Computed values

tetragonal niobium selenide Nb3Se2 in I4/mmm | r2SCAN+rVV10, Reuss's bound at 300 K | BR (300 K, r2SCAN): 48.6 GPa
triclinic platinum titanium oxide PtTiO3 in P-1 | r2SCAN+U | enthalpy of formation: -2.0 eV atom⁻¹
monoclinic BaO4 in C2/c | DFT-r2SCAN | crystallographic density Dx: 4.63 g/cc | decomposition energy (negative if stable): 58 meV per atom | atomization energy per atom: 3.89 eV atom⁻¹ | N(EF): 0.40 per eV per atom
MnGa2Se4 in I-4 | DFT-r2SCAN (remark: without scattering by spins) | lattice thermal conductivity κa at 300 K from r2SCAN BTE calculations: 5.67 W/m-K | κ_lat,b (300 K, BTE, r2SCAN): 5.67 W/m-K | κph ∥ c (300 K, BTE, r2SCAN): 8.05 W/m-K | Tr(κL)/3 of the isotopically pure material at 300 K (BTE, r2SCAN functional): 6.59 W/m-K | max. principal κL (300 K, BTE, r2SCAN): 8.05 W/m-K
orthorhombic CaPdIn4 intermetallic in Cmcm | DFT-r2SCAN | shear modulus μ: 28 GPa | Young's modulus (Y): 72 GPa
Cu2HgSiS4 in Pmn21 | DFT-r2SCAN | crystallographic density Dx: 5.24 g/cc | decomposition energy (negative if stable): -1 meV per atom | atomization energy per atom: 3.58 eV atom⁻¹ [expt.: density = 5.2271 g/cm³ (orthorhombic, X-ray density)]
Y2MnS4 in Cmc21 | DFT-r2SCAN | atomic volume: 22 A^3/atom
BaTe3O8 in C2/c | DFT-HSE06 | atomic volume: 16 A^3/atom
cubic strontium indium nitride Sr6In2N in Fm-3m | DFT-r2SCAN | bulk elastic modulus: 26 GPa
rhombohedral MgSeTeZn in R3m | DFT-r2SCAN | lattice thermal conductivity κa at 300 K from r2SCAN BTE calculations: 15.22 W/m-K | κ_lat,b (300 K, BTE, r2SCAN): 15.22 W/m-K | κph ∥ c (300 K, BTE, r2SCAN): 11.43 W/m-K | phonon MFP at 50% of cumulative κL at 300 K from the Boltzmann transport equation with r2SCAN: 96.2 nm | Tr(κL)/3 of the isotopically pure material at 300 K (BTE, r2SCAN functional): 14.70 W/m-K | τ_4ph⁻¹/τ_tot⁻¹ for heat-carrying modes (r2SCAN-BTE, T = 300 K): 15.0 %
hexagonal ThPtGa intermetallic in P-62m, (11-20) surface | DFT-r2SCAN | surface formation energy: 1.4 J/m^2
cubic SbTe in Fm-3m | r2SCAN+rVV10 | enthalpy of formation: 0.0 eV atom⁻¹
tetragonal platinum indium germanide PtInGe(102) slab in P4/nmm | DFT-r2SCAN | surface formation energy: 1.0 J/m^2
rhombohedral bismuth vanadium oxide Bi6VO12 in R-3 | DFT-r2SCAN | enthalpy of formation: -1.4 eV atom⁻¹
tetragonal Mn8Co intermetallic in I4/mmm, (310) surface | DFT-r2SCAN | electron work function: 3.8 eV
tetragonal AgCdCuSiTe4 in I-4 | r2SCAN+rVV10 | atomic volume: 29 A^3/atom
rhombohedral indium tungsten oxide In6WO12 in R-3 | G₀W₀@r2SCAN, with spin-orbit coupling where it matters, at 300 K | G0W0 electron density-of-states effective mass: 0.24 m0
Zr3Ni4Si4 in Immm | DFT-r2SCAN | enthalpy of formation: -0.9 eV atom⁻¹
orthorhombic strontium aluminum silicide Sr3Al2Si2 in Immm | DFT-r2SCAN | phonon-limited resistivity at 300 K along the most conductive direction (r2SCAN): 32.12 μΩ-cm
zircon-type BNbO4 | DFT-r2SCAN | crystallographic density Dx: 5.23 g/cc | decomposition energy (negative if stable): -53 meV per atom | atomization energy per atom: 6.80 eV atom⁻¹ [expt.: density = 5.27 g/cm³ (zircon type, X-ray density)]
orthorhombic zirconium aluminum nitride Zr3AlN in Cmcm | DFT-r2SCAN | crystallographic density Dx: 5.97 g/cc | decomposition energy (negative if stable): -44 meV per atom | atomization energy per atom: 6.19 eV atom⁻¹ | N(EF): 0.51 per eV per atom
DyGa3 in Pm-3m | DFT-r2SCAN (remark: 4f moments left out) | magnetic moment: 0.0 μB per atom
HgCd4Te5 in I-4 | r2SCAN+rVV10 | magnetic moment: 0.0 μB per atom
orthorhombic magnesium cadmium sulfide Mg3CdS4 in Pmn2_1 | DFT-r2SCAN | calculated smallest direct band-gap energy Eg,dir: 3.39 eV
orthorhombic calcium aluminum germanide Ca2AlGe3 in Pnma | DFT-r2SCAN | crystallographic density Dx: 3.94 g/cc | decomposition energy (negative if stable): 21 meV per atom | atomization energy per atom: 3.80 eV atom⁻¹ | N(EF): 0.18 per eV per atom
rock-salt SnTe in Fm-3m | r2SCAN+rVV10, Reuss's bound at 300 K | bulk modulus in the Reuss approximation at 300 K using r²SCAN with van der Waals corrections: 42.7 GPa [expt.: bulk modulus = 37.8 GPa (isotropic average of measured elastic constants)]
rhombohedral Cs8NaAu6 intermetallic in R-3, (0001) surface | DFT-PBEsol | electron work function: 1.6 eV
orthorhombic Mg7Pt2Au2 intermetallic in Imm2, (013) surface | DFT-r2SCAN | surface formation energy: 1.0 J/m^2
monoclinic magnesium cadmium selenide Mg2CdSe3 in Cc, carriers: holes | HSE06 with spin-orbit coupling where it matters, at 300 K | HSE06 density-of-states hole mass mdh: 1.49 m0
cubic zirconium molybdenum nitride ZrMo3N4 in Pm-3m, wavelength: 633, thickness: 10 | DFT-PBEsol | lowest plasma energy ħω_p over all polarisations: 7.07 eV | ratio of the second-largest to the largest principal plasma energy: 1 | optical reflectance for 633 nm light: 85 % | plasmonic figure of merit −ε′/ε″ at 633 nm: 2.49 | CIE 1976 lightness (L*): 86 | a*: 10
monoclinic lanthanum tantalum nitride LaTaN3 in C2/m | DFT-r2SCAN | r2SCAN electronic dielectric constant: 7.91
Fe2CoAl in P4/nmm | r2SCAN, with independent particles | k (film, λ = 365 nm): 2.93 | Re(ñ) of the film at 365 nm: 2.05